formula, space group, functional, remark, highest Γ-point phonon frequency [cm⁻¹], expt.
orthorhombic Cu3GeF8, C222, r2SCAN, has imaginary modes; without LO-TO splitting, 621, -
triclinic GaInZnSeS3, P1, r2SCAN, without LO-TO splitting, 345, -
tetragonal MgTlRbF4, I4mm, r2SCAN, without LO-TO splitting, 443, -
LaO(O2), Cmcm, r2SCAN, without LO-TO splitting, 1229, -
Pr3RuO7, Amm2, r2SCAN, without LO-TO splitting, 719, -
rhombohedral SnLa2SrO6, R-3, r2SCAN, without LO-TO splitting, 625, -
monoclinic V3ZnO8, Cm, r2SCAN+U, has imaginary modes; without LO-TO splitting, 1000, -
β-ZrNCl, -, r2SCAN+rVV10, without LO-TO splitting, 625, highest zone-centre phonon = 601 cm⁻¹ (Raman scattering)
trigonal ZrGe2O6, P-31m, r2SCAN, without LO-TO splitting, 768, -
CsAuPSeS2, C2/m, r2SCAN+rVV10, without LO-TO splitting, 535, -
gillespite (FeBaSi4O10), -, r2SCAN+U, without LO-TO splitting, 1283, -
Ag2NiF6, P42/mnm, r2SCAN+U, has imaginary modes; without LO-TO splitting, 452, -
rhombohedral GaCuF6, R-3, r2SCAN, without LO-TO splitting, 621, -
orthorhombic Al2Ru, Fddd, r2SCAN, without LO-TO splitting, 476, -
tetragonal CaSr2PN, P4/mmm, r2SCAN, has imaginary modes; without LO-TO splitting, 323, -
monoclinic Al2Mg2CaN4, Cm, r2SCAN, without LO-TO splitting, 795, -
In4GeS3, Pmmn, r2SCAN+rVV10, has imaginary modes; without LO-TO splitting, 265, -
triclinic C8H16Ba2O14, P-1, r2SCAN+rVV10, without LO-TO splitting, 3578, -
hexagonal ZnKAs, P6_3/mmc, r2SCAN+rVV10, without LO-TO splitting, 245, -
delta-CsPbI3, Pnma, r2SCAN+rVV10, without LO-TO splitting, 119, -
rutile VO2, -, PBEsol+U, has imaginary modes; without LO-TO splitting, 799, "VO2 (low-temperature phase, P21/c): highest zone-centre phonon = 710 cm⁻¹ (infrared-active, E perpendicular to a_m, infrared spectroscopy)"
rutile TaO2, P4_2/mnm, r2SCAN, has imaginary modes; without LO-TO splitting, 699, -
hexagonal AcBr3, P6_3/m, r2SCAN+rVV10, without LO-TO splitting, 155, -
tetragonal AuCu2AsSe4, I-42m, r2SCAN, without LO-TO splitting, 229, -